Computed values

Mn3Ni5 (I4/mmm) by PBEsol → density 8.393 g/cm3, mean NN distance 2.426 Å, a-axis length 4.020 Å, lattice constant c 11.22 Å, mean Ni-site bond distance (CN = 8) 2.452 Å
C6H8Al2O4 (P-1) by TM (remark: doubtful) → hole effective mass m_h* harmonically averaged over directions 1.275 m0
Pt4Rh3 (Immm), -2.4% uniaxial strain along [001] by PBEsol → electronic density of states near the Fermi level (within about 0.2 eV) 1.721 states/eV per atom, strain energy 9.530 meV atom⁻¹, uniaxial stress (tension positive) -9.368 GPa
SiH2Br2 (C2/c) by r²SCAN+D3(BJ) (remark: doubtful) → conduction-band effective mass 0.77 m0
kotulskite (PdTe) (P63/mmc), +2.25% shear strain between [1-100] and [0001] by r2SCAN (remark: without LO-TO splitting) → ω_max(Γ) 166 1/cm
WMoNb2Pt2S12 (C2) by HSE06 → calculated energy gap 0.00 eV
orthorhombic PdGe, at 2.5 GPa by r2SCAN → a-axis length 5.719 Å, lattice constant b 3.560 Å, lattice constant c 6.235 Å, density 9.369 g/cm3, mean NN distance 2.483 Å, minimum first-shell distance around Pd 2.483 Å; vs experimental value: PdGe (Pnma): a = 5.8, b = 3.5 Å (powder, X-ray diffraction, on the paper's own axes)
AuK5O2Se (P4/mmm) by SCAN+rVV10 → cell volume per atom 27.6 Å³/atom
Co3Pd2Fe3 (P3m1), on the lattice of Co3Pd2Ge3 by PBEsol+DMFT → long-time d-shell moment in the paramagnet (maximum over sites) 2.567 Bohr magnetons, max. d-shell μ_inst 2.787 Bohr magnetons
Ni8B3C (P422), +2.4% biaxial strain in the (110) plane by HISS → electronic density of states near the Fermi level (within about 0.4 eV) 0.320 states/eV per atom, strain energy 12.38 meV atom⁻¹, average in-plane stress (σ_xx + σ_yy)/2 (tensile > 0) 9.542 GPa
BP (P42/mnm) by r2SCAN → conduction-band effective mass 0.35 m0; vs experimental value: BP (zincblende, F-43m): electron mass 0.67 m_e (300 K)
GaMnSbS (R3m) by PBEsol (remark: not the ground state) → heat of formation -0.16 eV per atom
CsZnP (P-6m2) by HSE06 → a-axis length 4.129 Å, lattice constant c 5.824 Å, density 4.428 g/cm3, mean NN distance 2.844 Å, minimum first-shell distance around Cs 3.763 Å, longest Cs bond length in the first coordination shell 4.129 Å
Nb5V2 (I4/mmm), -1.2% biaxial strain in the (001) plane by r2SCAN → strain energy 4.223 meV atom⁻¹, average in-plane stress (σ_xx + σ_yy)/2 (tensile > 0) -3.260 GPa
Al3PdIr2Zr3 (P-62m) by TPSS → calculated energy gap 0.00 eV
Ba4CaO5 (I4/m) by LAK → calculated energy gap 2.62 eV